Simulation summary

crystal  symmetry  method  mean atomic volume [Å³/atom]  measured
tetragonal indium bismuthide (InBi)  P4/nmm  vdW-DF3-opt1  29.7  volume = 29.88 Å³/atom (diffraction)
tetragonal calcium selenogallate (CaGa<sub>2</sub>Se<sub>4</sub>)  P-42m  TM  28.5  CaGa2Se4 (Fddd): volume = 25.00 Å³/atom (diffraction)